Computed values

[SevenNet-0 (machine-learned potential)] Sn3Tl7 in C2/m, No. 12 (remark: doubtful: it relaxed to a cell whose proportions differ from the given one's by over 8%; without LO-TO splitting): highest zone-center phonon frequency = 90 cm-1
[PET-OMAD-S (machine-learned potential)] α-tin(II) sulfide in Pnma, No. 62, at a pressure of 4.5 GPa (remark: without LO-TO splitting): highest zone-center phonon frequency = 287 cm-1
[DFT (PBEsol)] Al8P5Sb3 in Pm, +1.5% biaxial strain in the (010) plane (remark: without LO-TO splitting): highest zone-center phonon frequency = 428 cm-1
[DFT (PBEsol)] thorium oxide in Fm-3m, No. 225, under uniaxial strain of -2.25% in the [111] direction (remark: without LO-TO splitting): highest zone-center phonon frequency = 461 cm-1; vs experimental value: ThO2 (Fm-3m): highest zone-centre phonon 466 cm⁻¹ (by Raman spectroscopy, on a single crystal)
[hybrid DFT (HSE06)] TaNbGe in Fmmm, +1% uniaxial strain along [001] (remark: without LO-TO splitting): highest zone-center phonon frequency = 307 cm-1
[PET-OMAD-S (machine-learned potential)] calcium tungsten oxide in I41/amd, No. 141 (remark: without LO-TO splitting): highest zone-center phonon frequency = 956 cm-1; vs experimental value: CaWO4 (I41/a): highest zone-centre phonon 911 cm⁻¹ (room-temperature Raman scattering)
[PET-OMAD-S+D3(BJ) (machine-learned potential)] AlSCl in P3m1, No. 156, under uniaxial strain of +1% in the [1-100] direction (remark: without LO-TO splitting): highest zone-center phonon frequency = 570 cm-1
[DFT (r2SCAN)] ScTlF6 in R-3, No. 148, under uniaxial strain of +2.4% in the [0001] direction (remark: without LO-TO splitting): highest zone-center phonon frequency = 576 cm-1
[MACE-MPA-0 (machine-learned potential)] InPdCu in C2/m, No. 12 (remark: without LO-TO splitting): highest zone-center phonon frequency = 177 cm-1
[DFT (r2SCAN)] CuIr2Y2 in Immm, No. 71, -4.5% strain along [010], no Poisson relaxation (remark: without LO-TO splitting): highest zone-center phonon frequency = 240 cm-1
[rVV10] Mo3Se2Te4 in P3m1, No. 156 (remark: without LO-TO splitting): highest zone-center phonon frequency = 312 cm-1
[SevenNet-0 (machine-learned potential)] W2Ta3N5 in P-6m2, No. 187 (remark: without LO-TO splitting): highest zone-center phonon frequency = 618 cm-1